Experiment gives TaC (Fm-3m) a volume of 11.04 Å³/atom (diffraction). Within MACE-MPA-0 (machine-learned potential), tantalum carbide (TaC) in P-62m, #189 is found to have an average volume per atom of 12.2 Å^3/atom.
Within PBEsol, LaLuAsBi in R3m, #160 is found to have an average volume per atom of 28.4 Å^3/atom.
Cd7Se6Te in C2/m, #12 was studied in PBEsol, where its average volume per atom equals 23.1 Å^3/atom.
In4Ni2LuY in Amm2, #38 was studied in r²SCAN, where its average volume per atom equals 20.2 Å^3/atom.